DFT results

L10 FePt (P4/mmm) | PBEsol | crystallographic density D_x: 15.54 g cm⁻³ | mean NN distance: 2.656 angstrom | a-axis length: 2.687 angstrom | lattice constant c: 3.712 angstrom | mean distance between the iron site and the 12 closest atoms: 2.667 angstrom [measured: a = 2.719, c = 3.722 Å (CuAu type (L1_0), primitive tetragonal cell, c/a = 1.369); FePt (tetraferroplatinum, P4/mmm): density 15.07 g/cm³]
AuScHf2O6 (Pmm2) | PBEsol | crystallographic density D_x: 8.451 g cm⁻³ | mean NN distance: 2.011 angstrom | a-axis length: 3.984 angstrom | lattice constant b: 8.503 angstrom | lattice constant c: 4.030 angstrom | mean distance between the hafnium site and the 6 closest atoms: 2.079 angstrom
Ta2O5 (I4/mmm) | PBE | crystallographic density D_x: 5.443 g cm⁻³ | mean NN distance: 1.922 angstrom | a-axis length: 5.292 angstrom | lattice constant c: 9.628 angstrom | mean distance between the oxygen site and the 2 closest atoms: 1.931 angstrom [measured: Ta2O5 (orthorhombic): density 8 g/cm³]
HfSi5C3Ge3 (P3m1) | PBEsol | crystallographic density D_x: 5.369 g cm⁻³ | mean NN distance: 2.167 angstrom | a-axis length: 3.008 angstrom | lattice constant c: 22.61 angstrom | mean distance between the hafnium site and the 10 closest atoms: 2.933 angstrom
alpha-MgSO4 | r2SCAN | crystallographic density D_x: 2.917 g cm⁻³ | mean NN distance: 1.558 angstrom | a-axis length: 6.399 angstrom | lattice constant b: 7.053 angstrom | lattice constant c: 6.073 angstrom | mean distance between the magnesium site and the 8 closest atoms: 2.315 angstrom [measured: density 2.96 g/cm³ (orthorhombic), a = 5.175, b = 7.876, c = 6.495 Å (300 K, neutron powder diffraction, on the paper's own axes)]
ordered Ta0.125Nb0.875C (Fmm2) | PBEsol | crystallographic density D_x: 8.489 g cm⁻³ | mean NN distance: 2.254 angstrom | a-axis length: 6.055 angstrom | lattice constant b: 11.43 angstrom | lattice constant c: 10.49 angstrom | mean distance between the carbon site and the 6 closest atoms: 2.257 angstrom
IrInP (F-43m) | r2SCAN | crystallographic density D_x: 10.05 g cm⁻³ | mean NN distance: 2.628 angstrom | a-axis length: 6.068 angstrom | mean distance between the phosphorus site and the 4 closest atoms: 2.628 angstrom
ordered Al0.25Ga0.75N (Pmm2) | PBE+D3(BJ) | crystallographic density D_x: 4.646 g cm⁻³ | mean NN distance: 1.839 angstrom | a-axis length: 3.198 angstrom | lattice constant b: 5.898 angstrom | lattice constant c: 5.536 angstrom | mean distance between the gallium site and the 3 closest atoms: 1.854 angstrom
Pb4C3Ge (Amm2) | PBEsol | crystallographic density D_x: 9.026 g cm⁻³ | mean NN distance: 2.354 angstrom | a-axis length: 3.838 angstrom | lattice constant b: 7.953 angstrom | lattice constant c: 11.30 angstrom | average Pb-site bond length (first coordination sphere): 2.356 angstrom
Pb3HfNb2O9 (P4/mmm) | PBE | crystallographic density D_x: 9.031 g cm⁻³ | mean NN distance: 2.214 angstrom | a-axis length: 4.103 angstrom | lattice constant c: 12.34 angstrom | mean distance between the niobium site and the 6 closest atoms: 2.047 angstrom
Ge2ZrSnO6 (Amm2) | PBEsol | crystallographic density D_x: 5.547 g cm⁻³ | mean NN distance: 2.015 angstrom | a-axis length: 3.949 angstrom | lattice constant b: 7.965 angstrom | lattice constant c: 8.589 angstrom | mean distance between the germanium site and the 4 closest atoms: 2.320 angstrom
AgSb2AlS5 (P3m1) | r2SCAN+rVV10 | crystallographic density D_x: 4.775 g cm⁻³ | mean NN distance: 2.582 angstrom | a-axis length: 3.759 angstrom | lattice constant c: 15.31 angstrom | average S-site bond length (first coordination sphere): 2.698 angstrom
Sc2InAlN4 (R-3m), R-3m order with 20% unlike pairs | PBEsol | crystallographic density D_x: 5.515 g cm⁻³ | mean NN distance: 2.187 angstrom | a-axis length: 3.133 angstrom | lattice constant c: 61.17 angstrom
Nb3MoSi8 (P2/m) | PBE | crystallographic density D_x: 5.712 g cm⁻³ | mean NN distance: 2.665 angstrom | a-axis length: 4.688 angstrom | lattice constant b: 4.623 angstrom | lattice constant c: 8.042 angstrom | lattice angle β of the conventional cell: 90.87 deg
CdHgZn2S4 (P3m1), P3m1 order with 30% unlike pairs | r2SCAN | crystallographic density D_x: 5.267 g cm⁻³ | mean NN distance: 2.398 angstrom | a-axis length: 3.970 angstrom | lattice constant c: 26.43 angstrom
ilmenite-type LiTaO3 (R-3) | PBE | crystallographic density D_x: 6.794 g cm⁻³ | mean NN distance: 1.973 angstrom | a-axis length: 5.255 angstrom | lattice constant c: 14.46 angstrom | mean distance between the tantalum site and the 3 closest atoms: 1.926 angstrom [measured: LiTaO3 (3m, R3c): density 7.45 g/cm³ (single crystal)]